Calculated properties

* rock-salt tin antimonide, +0.5% uniaxial strain along [001]: MACE-MPA-0 (machine-learned potential) volume 29.5 Å3/atom; vs experimental value: unstrained SnSb (Fm-3m): volume 28.79 Å³/atom (diffraction)
* LuScAuGa (F-43m): PET-OMat-S (machine-learned potential) heat of formation -0.70 eV per atom
* ZrSi2O6 (C222), at 8 GPa: rigid-ion Morse (force field) volume 16.3 Å3/atom
* Mn3O4 (Fdd2), -0.8% uniaxial strain along [001]: PBEsol volume 10.8 Å3/atom; vs experimental value: unstrained Mn3O4 (I41/amd): volume 11.25 Å³/atom (295 K, diffraction)
* potassium silver bromide (KAgBr2) (P-3m1), +0.75% biaxial strain in the (0001) plane: PBEsol (remark: without LO-TO splitting) highest-frequency Γ mode without LO–TO splitting 147 cm^-1
* Be5Sc (P6/mmm): PBEsol electronic DOS in a window of about ±0.2 eV centered on the Fermi energy 0.258 states/eV per atom, orientationally averaged unscreened plasma frequency 5.129 eV, ωp (basal plane) 5.046 eV, unscreened plasma frequency along c 5.292 eV, ⟨ρλ⟩ (orientational average) 11.71 10⁻¹⁶ Ω m², basal-plane resistivity scaling figure of merit (ρ0λ) 11.83 10⁻¹⁶ Ω m²
* TaSiC2 (P3m1), +1.5% uniaxial strain along [0001]: PBE lattice constant a 3.207 Å, c-axis length 16.91 Å, crystallographic density Dx 7.710 g/cc, mean nearest-neighbour distance 1.976 Å, shortest bond length from Si to its first coordination sphere 1.925 Å, d_max from Si to its first coordination shell 1.995 Å
* Al8P5As3 (Pm), on the lattice of Ga8P5As3: HSE06@PBE calculated lowest direct bandgap 2.465 eV
* PtPdSe2S2 (P21), +3% uniaxial strain along [100]: r2SCAN (remark: doubtful: the gap is so narrow that the bands may be crossed or inverted) calculated E_gap 0.12 eV
* TiTaC2 (R-3m), +3.6% shear strain between [11-20] and [0001]: SevenNet-l3i5 (machine-learned potential) total energy per atom referenced to zero strain 8.673 meV atom⁻¹, shear stress 7.196 GPa
* nickel platinum silicide (Ni4PtSi3) (R3): r2SCAN electronic DOS in a window of about ±0.2 eV centered on the Fermi energy 0.455 states/eV per atom
* palladium nickel silicide (PdNi3Si4) (Pm), -1% uniaxial strain along [100]: GFN1-xTB (tight binding) (remark: doubtful: it relaxed to a cell whose proportions differ from the given one's by over 8%) total energy per atom referenced to zero strain 0.578 meV atom⁻¹, axial stress under uniaxial loading (tensile positive) -0.852 GPa
* Ta3WVC5 (Imm2): PBEsol lattice constant a 3.089 Å, lattice constant b 4.372 Å, c-axis length 15.47 Å, crystallographic density Dx 13.32 g/cc, mean nearest-neighbour distance 2.167 Å, shortest bond length from C to its first coordination sphere 2.137 Å
* Ti2SiGe (C2/m), +1% biaxial strain in the (001) plane: PBEsol volume 15.1 Å3/atom
* AlBAsSb (R3m): r2SCAN volume 21.3 Å3/atom
* B3 magnesium monoxide, on the lattice of ZnO: PBE Voigt–Reuss–Hill shear modulus 47.31 GPa, Young's modulus E in the Hill approximation 124.7 GPa, second-order elastic constant C11 141.9 GPa, second-order elastic constant C12 99.69 GPa, second-order elastic constant C44 80.49 GPa; vs experimental value: MgO (periclase, Fm-3m): shear modulus 131 GPa (298 K, isotropic aggregate (VRH)); unstrained MgO (Fm-3m): Young's modulus 332 GPa (Kodak Irtran 5)
* c-titanium disulphide, +1.5% biaxial strain in the (001) plane, other dimensions held: PBEsol total energy per atom referenced to zero strain 1.955 meV atom⁻¹, avg. in-plane stress (+ = tension) 1.704 GPa
* Ga3PAs2 (Imm2): PET-OMAD-S (machine-learned potential) lowest zone-center optical phonon frequency (negative if imaginary) 71.31 cm^-1
* Cd4SSeTe2 (Pm), +2.4% biaxial strain in the (001) plane: PBEsol volume 30.9 Å3/atom
* zirconium tungsten aluminum carbide (Zr3W3Al2C4) (P3m1): optB86b-vdW heat of formation -0.48 eV per atom
* strontium vanadium iron oxide (Sr6V3FeO14) (Amm2): PBE+U net spin moment 0.29 μB/atom
* spinel CdIn2O4 (Fd-3m), +1% uniaxial strain along [110]: CHGNet 0.3.0 (machine-learned potential) total energy per atom referenced to zero strain 0.426 meV atom⁻¹, axial stress under uniaxial loading (tensile positive) 0.914 GPa
* Ta4Co6RhCu (Cm): vdW-DF calculated E_gap 0.00 eV
* indium gallium aluminum oxide (InGa2AlO6) (R3): SevenNet-0 (machine-learned potential) Voigt–Reuss–Hill shear modulus 72.75 GPa, Young's modulus E in the Hill approximation 192.6 GPa, second-order elastic constant C11 318.1 GPa, second-order elastic constant C12 155.1 GPa, second-order elastic constant C13 108.2 GPa, second-order elastic constant C33 274.9 GPa